## PbSnSSe (Amm2), -0.8% uniaxial strain along [100]
HSE06@PBE results
remark: doubtful: the step to a band edge, which was taken from another method's bands, may not hold here
calculated bandgap: 1.10 eV

## CaSrHf2O6 (P4/mmm), at 3 GPa
PET-OMat-S (machine-learned potential) results
elastic stiffness coefficient c44: 65.52 GPa

## CsCNTe (#62)
PBE+D3(BJ) results
remark: doubtful: it includes the strain energy of another functional's geometry
formation energy per atom: -0.21 eV per atom

## ZnSe (#156)
DFT-PBE results
mean atomic volume: 23.5 Å³/atom
observed: ZnSe (F-43m): volume 22.55 Å³/atom (diffraction)

## Ta3NbO10 (Pmm2), +4.5% uniaxial strain along [001], other dimensions held
DFT-r2SCAN results
⟨dNN⟩: 1.923 Å
minimum distance from Ta to its nearest neighbors: 1.922 Å
maximum first-shell bond length around tantalum: 2.586 Å

## HgAl₂Se₄ (#227)
DFT-PBE results
lowest zone-center optical phonon frequency (negative if imaginary): 49.83 cm^-1

## Tl2CO3 (P63/mcm)
DFT-r2SCAN results
direction-averaged hole mass mh (harmonic mean): 0.404 m0

## SrLiSn (P63/mmc), +1.5% biaxial strain in the (0001) plane, other dimensions held
TPSS results
remark: doubtful
density of states within about 0.4 eV of the Fermi energy: 0.228 states/eV per atom

## NaBiOTe (P4/nmm)
SevenNet-l3i5 (machine-learned potential) results
elastic stiffness coefficient c11: 87.44 GPa
elastic stiffness coefficient c12: 53.17 GPa
elastic stiffness coefficient c13: 31.89 GPa
elastic stiffness coefficient c33: 74.19 GPa
elastic stiffness coefficient c44: -0.78 GPa

## HfW2 (Fd-3m), on the lattice of HfV2
DFT-r2SCAN results
⟨dNN⟩: 2.726 Å
average distance from the W site to its 6 nearest neighbors: 2.577 Å

## CoNiSi2 (Pmc21)
DFT (LDA) results
density of states within about 0.2 eV of the Fermi energy: 0.350 states/eV per atom

## GeSiCSn (#156)
PET-OMat-S (machine-learned potential) results
remark: doubtful: it includes the strain energy of another functional's geometry
formation energy per atom: 0.51 eV per atom

## SiO₂ (#180)
DFT-PBEsol results
calculated Eg^dir: 5.718 eV
observed: SiO2 (P42/mnm): optical gap 8.75 eV (single crystal, 290 K, optical absorption threshold)

## Co₂NiSi₆ (#139)
DFT (LDA) results
density of states within about 0.2 eV of the Fermi energy: 0.259 states/eV per atom

## MnFeCo₃Ni₃ (#166), under biaxial strain of -0.8% in the (0001) plane
MEAM (force field) results
elastic strain energy: 1.676 meV/atom
average of the two in-plane principal stresses (tension taken as positive): -3.023 GPa

## L10 NiZn (P4/mmm)
DFT-r2SCAN results
density of states within about 0.2 eV of the Fermi energy: 0.287 states/eV per atom
mean carrier speed at the Fermi energy: 7.848 10⁵ m/s